Calculated properties

AgLi₂CuS₂ in P6̄m2, under an applied pressure of 4 GPa by PBEsol → volume 14.4 Å³/atom
Ga2O3 in Pbcn, -1.2% biaxial strain in the (001) plane by SevenNet-0 (machine-learned potential) → volume 9.7 Å³/atom; vs measured: unstrained Ga2O3 (C2/m): volume 10.44 Å³/atom (273 K, diffraction)